DFT results

SrNbPS2 (P4/mmm)
functional: RPA@r²SCAN
formation energy: -1.14 eV per atom

Ta2VS6 (P-31m)
functional: rev-vdW-DF2
volume: 18.7 Å³ per atom

Pd6CoAl2 (Fmmm), under biaxial strain of +2% in the (001) plane
functional: PET-OMat-S (machine-learned potential)
volume: 14.7 Å³ per atom

LiBa2CuP2 (P-6m2)
functional: PET-OMat-S (machine-learned potential)
bulk modulus: 48 GPa

Nb3Ru4In (R-3m)
functional: DFT (LDA)
density of states within about 0.2 eV of the Fermi level: 1.021 states/eV per atom

SrAu4Bi4 (I4/m)
functional: r²SCAN+SOC
remark: doubtful: it includes the strain energy of another functional's geometry
formation energy: -0.23 eV per atom

CoGe (F-43m)
functional: DFT (LDA)
remark: doubtful: it includes the strain energy of another functional's geometry
formation energy: 0.50 eV per atom

Bi3SbTe6 (R-3m), R-3m ordering, 17% unlike pairs
functional: rev-vdW-DF2
energy relative to the R3m order: -0.052 meV/atom

Cd4S2SeTe (P3m1)
functional: PBE0
calculated smallest direct gap: 1.325 eV

Ti3CrN2 (Imma)
functional: DFT-PBEsol
magnetic moment: 0.14 μB per atom

FePdAs (P4/nmm)
functional: r²SCAN-L
formation energy: -0.17 eV per atom

Sc8Si2N2Se3S (C2/m)
functional: BEEF-vdW
volume: 18.0 Å³ per atom

WZn12 (Im-3)
functional: DFT-HSE06
density of states within about 0.4 eV of the Fermi level: 0.225 states/eV per atom

Ta2Co2GeSi (Pmc21)
functional: DFT-r2SCAN
density of states within about 0.4 eV of the Fermi level: 0.426 states/eV per atom

Ti3V2N4 (C2/m), 16 GPa
functional: DFT-r2SCAN
density of states within about 0.2 eV of the Fermi level: 0.247 states/eV per atom

Hf5Pd (Cmmm)
functional: DFT-r2SCAN
lattice constant a: 4.903 Å
lattice constant b: 15.15 Å
lattice constant c: 3.333 Å
density: 13.40 g/cm³
mean distance to the nearest neighbour: 2.891 Å
shortest distance from Pd to its first shell of neighbours: 2.788 Å

Ru3Ga2B2 (Cmmm), +3.6% strain applied along the [001] axis
functional: DFT-HSE06
volume: 11.3 Å³ per atom

γ-glycine (C2H5NO2), 2 GPa
functional: HSE06+D3
calculated band gap: 6.88 eV
observed: C2H5NO2 (P31) at ambient pressure: optical gap = 4.86 eV (UV-vis transmission)

PuNi3 (Pm-3m)
functional: r²SCAN-L
volume: 14.3 Å³ per atom
observed: PuNi3 (R-3m): volume = 14.64 Å³/atom (diffraction)

Ga3Al3As2Sb4 (P3m1)
functional: SG4
bulk modulus: 57 GPa

AuSO4 (I-4)
functional: PBEsol+D3
remark: doubtful: a missing or small moment may come from starting with too little spin, or none
density of states within about 0.2 eV of the Fermi level: 0.669 states/eV per atom

C16H15 (P-1), 0.5 GPa
functional: DD-RSH-CAM
calculated smallest direct gap: 2.272 eV

MnAl (P4/mmm), -0.75% strain applied along the [001] axis
functional: DFT-PBEsol
lattice constant a: 2.733 Å
lattice constant c: 3.411 Å
density: 5.337 g/cm³
mean distance to the nearest neighbour: 2.578 Å
shortest distance from Mn to its first shell of neighbours: 2.578 Å
longest distance from Mn to its first shell of neighbours: 2.733 Å
observed: unstrained MnAl (P4/mmm): a = 2.773, c = 3.608 Å (powder, synchrotron X-ray diffraction); unstrained MnAl (τ (L1_0), P4/mmm): density = 5.2 g/cm³

Br3F (Cmc21)
functional: v2-sregTM
remark: doubtful
electron effective mass: 1.00 electron masses

La2Cu2AlInGa4 (Pmm2), +1.5% biaxial strain in the (100) plane, other dimensions held
functional: DFT-r2SCAN
mean distance to the nearest neighbour: 2.631 Å
shortest distance from Ga to its first shell of neighbours: 2.431 Å
longest distance from Ga to its first shell of neighbours: 3.068 Å

Ba3BiAs4 (Immm), +2.25% strain applied along the [001] axis
functional: DFT-PBEsol
volume: 33.0 Å³ per atom

SrTa2As2O11 (Cm)
functional: DFT-PBEsol
calculated band gap: 2.96 eV

TiPt3Au2 (Cmmm)
functional: DFT (LDA)
density of states within about 0.2 eV of the Fermi level: 0.471 states/eV per atom

Au2HgSiS3Se (Cm)
functional: DFT-HSE06
remark: doubtful: it relaxed to a cell whose proportions differ from the given one's by over 8%
calculated smallest direct gap: 1.579 eV

Ba2CoPtN (P4/mmm), at 4 GPa
functional: DFT-r2SCAN
largest spin moment on one atom: 1.386 μB

Sr4Au6AlGa (Fmm2)
functional: DFT-HSE06
volume: 25.8 Å³ per atom

BaRu2Ge2 (Fddd), +3% (010) biaxial strain, out-of-plane dimension fixed
functional: PET-OMAD-S (machine-learned potential)
energy relative to the unstrained cell: 25.45 meV/atom
mean in-plane stress, positive in tension: 6.013 GPa